We ran DFT-HSE06 on RhPtAl₂ (I4/mmm) and found that its computed VBM–CBM gap is 0.0 eV.
We ran RPA@r²SCAN on Cu₂C (Fm3̄m) and found that its enthalpy of formation is 0.9 eV/atom.
We ran DFT-r2SCAN on GaAlP₂ (R3m) and found that its density ρ is 3.234 g/cm3, its average nearest-neighbor distance is 2.365 angstrom, its lattice constant a is 3.862 angstrom, its lattice constant c is 18.92 angstrom and its shortest Ga–X distance (X any atom) is 2.366 angstrom.
When Ta₈Au (I4/mmm) is calculated with DFT-PBEsol, the lowest ω_opt(Γ) (< 0 if imaginary) is 83.48 cm-1.
When Hg₃MgS₄ (P4̄3m) is calculated with DFT-PBEsol, the elastic stiffness c44 is 24.15 GPa, the ν (Hill average) is 0.376, the polycrystalline longitudinal sound velocity is 3.562 km s⁻¹, the polycrystalline transverse sound velocity is 1.588 km s⁻¹ and the elastic Debye temperature θ_D is 183.4 K.
When Be₂Si₂P₃As (C2) is calculated with PET-OMAD-S (machine-learned potential) (remark: without LO-TO splitting), the ω_max(Γ) is 596 cm-1.
We ran DFT (LDA) on LaInS₂ (R3m) and found that its hole effective mass (harmonic mean over directions) is 0.445 mₑ.
When La₂Si₃ (Imm2) is calculated with r²SCAN-L, the enthalpy of formation is -0.7 eV/atom.
When BiInSe₂ (R3m) is calculated with HISS, the computed VBM–CBM gap is 0.8 eV.
When Mo₃AlGa₂Sb₃ (Fmm2) ((100) in-plane biaxial strain of -1.6%) is calculated with DFT-PBEsol, the V/N is 16 Å³/atom.
When zirconium disulphide (R3̄m) is calculated with DFT (LDA), the lowest ω_opt(Γ) (< 0 if imaginary) is 20.76 cm-1.
We ran DFT-r2SCAN on MgZnSn₂O₆ (R3) and found that its average electron effective mass is 0.27 mₑ.
We ran DFT-HSE06 on ZrFe₄Pd (F4̄3m) and found that its computed VBM–CBM gap is 0.0 eV.
When A15 Ti₃Au is calculated with OFR2, the V/N is 16 Å³/atom. Experiment gives it a volume of 16.54 Å³/atom (diffraction).
When Sr₃CaSO₃ (Amm2) is calculated with MS-PBEl, the V/N is 19 Å³/atom.
When Mo₆GeSi₂ (P6̄2m) is calculated with PET-OMat-S (machine-learned potential), the enthalpy of formation is -0.1 eV/atom.
When perovskite lanthanum scandium oxide (+2.4% [010] uniaxial strain) is calculated with r²SCAN+D3(BJ)-ATM, the strain energy per atom is 4.721 meV atom⁻¹ and the σ (uniaxial, tension positive) is 4.637 GPa.
When LaW₂Al₄ (I4/mmm) is calculated with DFT-PBEsol, the enthalpy of formation is -0.2 eV/atom.
We ran DFT-HSE06 on β-MgAgSb (P4/nmm) (+1.5% biaxial strain in the (100) plane) and found that its V/N is 23 Å³/atom. Experiment gives unstrained MgAgSb (I-4c2) a volume of 22.27 Å³/atom (diffraction).
When niobium monoselenide (P6̄m2) is calculated with DFT-HSE06, the enthalpy of formation is -0.7 eV/atom.
When In₄GaAl₃Sb₈ (P4̄m2) is calculated with TASK, the hole effective mass (harmonic mean over directions) is 0.138 mₑ.
When HfNbWC₂ (R3m) is calculated with DFT-HSE06, the electronic density of states near the Fermi level (within about 0.2 eV) is 0.220 states/eV per atom.
We ran DFT-HSE06 on CoPdZn₂N (P4/mmm) (remark: without LO-TO splitting) and found that its ω_max(Γ) is 704 cm-1.
We ran DFT (LDA) on TiPt₅ (Cmmm) and found that its computed VBM–CBM gap is 0.0 eV.